First-principles data

HSE06+D3 run on stephanite (Ag5SbS4) finished: calculated band gap = 1.51 eV; vs observed: band gap 1.62 eV (stephanite, powder, diffuse reflectance spectroscopy)
HSE06 run on Tl3TaS4 (I-43m) finished: calculated least direct gap = 3.42 eV; vs observed: band gap 2.7 eV (optical absorption edge)
r2SCAN+D4 run on MnP-type iridium monosilicide finished: lattice constant a = 5.532 Å, lattice constant b = 3.229 Å, lattice constant c = 6.266 Å; vs observed: a = 5.558, b = 3.211, c = 6.273 Å (diffraction, on the paper's own axes)
B3LYP run on huntite-type gadolinium iron borate finished: calculated band gap = 3.63 eV
revPBE+D3 run on Ce6Si4S17 (P-1) finished: formation energy = -1.50 eV/atom
RPBE run on K3Ta2AsS11 (Cc) (remark: it relaxed far from the starting structure) finished: formation energy = -0.80 eV/atom
BEEF-vdW, with its ensemble's spread run on AlB2-type uranium diboride finished: formation energy = -0.61 eV/atom; vs observed: formation enthalpy -164.4 kJ/mol, or -0.5681 eV/atom (298.15 K, fluorine combustion calorimetry)
PBEsol run on monoclinic gallium oxide finished: volume = 10.6 Å³/atom; vs observed: volume 10.44 Å³/atom (273 K, diffraction)
optB86b-vdW run on MnPd intermetallic (Pm-3m) finished: spin moment of Mn = 3.71 μB; vs observed: MnPd (P4/mmm): ordered moment 4.4 μB (for Mn, neutron diffraction)
PBE+D3 run on calcium aluminum tantalum oxide Ca2AlTaO6 (P21/c) finished: formation energy = -3.16 eV/atom
PBE, Reuss's bound, as under hydrostatic pressure run on InVO4 (Cmcm) finished: bulk modulus = 73 GPa; vs observed: bulk modulus 69 GPa (CrVO4-type)
revTPSS run on m-zirconia finished: calculated band gap = 3.71 eV; vs observed: band gap 5.5 eV
r2SCAN+D3 run on NaOsO3 (Pnma) finished: volume = 10.7 Å³/atom
HSE06 run on indium antimonide-I finished: Debye temperature = 208 K; vs observed: Debye temperature 207 K
r2SCAN run on spinel CdSc2S4 finished: formation energy = -1.82 eV/atom
r2SCAN run on antimony sulfobromide (Pnma) finished: volume = 28.4 Å³/atom; vs observed: volume 26.01 Å³/atom (diffraction)
revPBE+D3 run on hydrophilite (calcium chloride) finished: calculated band gap = 5.58 eV; vs observed: band gap 10.5 eV (single crystal, XPS and quantum yield)
r2SCAN, corrected for spin-orbit coupling run on D022 tantalum trialuminide (I4/mmm) finished: formation energy = -0.36 eV/atom; vs observed: formation enthalpy -95.3 kJ/mol (298 K, Knudsen effusion mass spectrometry)
LC-ωPBE run on orthorhombic perovskite strontium zirconate (Pnma), at the r²SCAN equilibrium geometry finished: calculated least direct gap = 10.91 eV
AM05 run on MoPt2-type VPt2 (Immm) finished: net magnetic moment = 0.00 μB/atom
HSE06 run on B2 ScAl (Pm-3m) finished: lattice constant a = 3.366 Å; vs observed: a = 3.45 Å (CsCl type, 298 K)
PBE0 run on silver tungstate (Pnn2), at the r²SCAN equilibrium geometry finished: calculated band gap = 3.64 eV; vs observed: optical gap 3.22 eV (at an unstated temperature, on a commercial sample)
RPBE run on cristobalite-type boron phosphate (I-4) finished: formation energy = -2.12 eV/atom
r2SCANh run on zincblende indium phosphide finished: static dielectric constant = 12.0; vs observed: static permittivity 12.4 (zincblende, 298 K)